Computed values

Task: estimate the HSE06@PBE result for the HfO2 (001) surface (Pbca) (10.1 Å slab).
Answer: calculated min. direct gap 5.184 eV
In experiments on bulk HfO2 (monoclinic, P21/c), the smallest direct gap is 5.61 eV (powder, 300 K, diffuse reflectance).

Q: What does PBEsol give for the Sc2InN3 (100) surface (P2_1/m) (16.6 Å slab)?
A: The γ_surf is 2.50 J m⁻².

Task: estimate the AM05 result for the (100) surface of TiVO4 (Cmmm) (6.5 Å film).
Answer: N(E) within ~0.2 eV of EF 0.240 states/eV per atom, near-EF spin polarization 94.97 % and highest spin moment of any atom 0.954 μ_B

Q: What does PBEsol+D3(BJ) give for SrBi2O6 (P-31m)?
A: The mean atomic volume is 16.0 Å³ per atom.
Experiment gives it a volume of 15.77 Å³/atom (diffraction).

Task: estimate the LDA result for Ga2AlN2Sb (Cm).
Answer: N(E) within ~0.4 eV of EF 0.160 states/eV per atom

Task: estimate the LDA result for PbCdSeTe (R3m).
Answer: calculated energy gap between occupied and unoccupied states 0.000 eV

Q: What does PBEsol give for the RuCoSi2 (001) surface (P2_1) (9.1 Å slab)?
A: The average distance from each atom to its closest neighbor is 2.331 angstrom, the slab thickness d between the centres of the outermost atoms is 7.581 angstrom and the shortest interatomic distance is 2.269 angstrom.

Task: estimate the WC result for the C2Si (11-20) surface (P3m1) (5.9 Å slab).
Answer: ionization potential 5.05 eV

Q: What does PBE give for Al6P3As2Sb (C2)?
A: The hole conductivity effective mass (directional harmonic mean) is 0.285 mₑ.

Q: What does PBEsol give for the MgZnO2 (11-20) surface (P3m1) (8.2 Å slab)?
A: The ionization potential is 5.76 eV.

Task: estimate the PET-OMat-S (machine-learned potential) result for the NiCu2Al3 (10-10) surface (P-3m1) (3.6 Å slab).
Answer: γ_surf 1.47 J m⁻²

Task: estimate the LDA result for SnPtS4 (C2/m).
Answer: VRH shear modulus G 30.33 GPa, Hill Young's modulus EH 75.31 GPa and polycrystalline Poisson's ratio ν (Hill average) 0.241

Q: What does PBEsol give for the (11-20) surface of ZrSiC2 (P3m1) (4.9 Å film)?
A: The work function Φ is 3.51 eV.

Q: What does PBE+D3(BJ) give for a N-for-O substitution in ice VIII (H2O) (doped with 6.25% nitrogen)?
A: The total magnetic moment per cell is 1 μ_B and the highest spin moment of any atom is 0.348 μ_B.

Q: What does PBEsol give for the (11-20) surface of GaAl4P3Sb2 (R3m) (8.1 Å film)?
A: The calculated min. direct gap is 1.076 eV.

Task: estimate the PBE result for the HfZrN2 (110) surface (P4/mmm) (6.8 Å slab) (remark: doubtful: it includes the strain energy of another functional's geometry).
Answer: γ_surf 1.44 J m⁻²

Task: estimate the rev-vdW-DF2 result for CoNi2Cl5Br (Cm).
Answer: mean interatomic distance between nickel and its 6 nearest neighbouring atoms 2.402 angstrom and mean interatomic distance between cobalt and its 6 nearest neighbouring atoms 2.456 angstrom

Task: estimate the PBEsol result for the (010) surface of Ru2NiAl3 (Cmmm) (6.2 Å film).
Answer: calculated band gap Eg 0.00 eV

Q: What does r2SCAN+rVV10 give for a neutral As vacancy (site 1 of 2) in B3As2Sb (P3m1) (24-atom supercell)?
A: The calculated largest spacing between adjacent energy levels near the Fermi level is 1.014 eV and the calculated energy gap between occupied and unoccupied states is 1.014 eV.

Task: estimate the PBEsol result for HfZr3N4 (Pm-3m).
Answer: N(E) within ~0.4 eV of EF 0.317 states/eV per atom, VRH shear modulus G 165.0 GPa, Hill Young's modulus EH 412.7 GPa, highest Γ-point phonon frequency of the simulation cell 512.8 cm⁻¹, energy relative to the composition-weighted average of ZrN and HfN in their Fm-3m forms 2.157 meV per atom and polycrystalline Poisson's ratio ν (Hill average) 0.251

Q: What does RPBE give for a neutral Y-on-Sc antisite (site 1 of 3) in YScN2 (Cm) (36-atom cell, from the pure elements) (remark: doubtful: it includes the strain energy of another functional's geometry)?
A: The defect formation enthalpy ΔHf is 0.75 eV.

Q: What does r2SCAN give for a P-for-Si substitution (site 5 of 9) in GeSi3 (P3m1) (substituted fraction x = 1/27)?
A: The substitution energy E_sub is 0.54 eV.

Task: estimate the PBE+D3(BJ) result for TaSnSe4 (P2/m).
Answer: mean atomic volume 24.2 Å³ per atom

Q: What does LDA give for an Ir-for-Pt substitution in MnP-type PtSi (substituted fraction x = 1/16) (remark: doubtful: it includes the strain energy of another functional's geometry)?
A: The substitution energy E_sub is -0.36 eV.